DFT results

2H-tungsten(IV) selenide, (0001) biaxial strain, ε = +2.25% by GFN1-xTB (tight binding) => mean atomic volume 19.6 Å^3/atom [experiment: unstrained WSe2 (P63/mmc): volume 20.26 Å³/atom (diffraction)]
Ga$_{2}$Hf (#191) by DFT-LDA => formation energy -0.37 eV/atom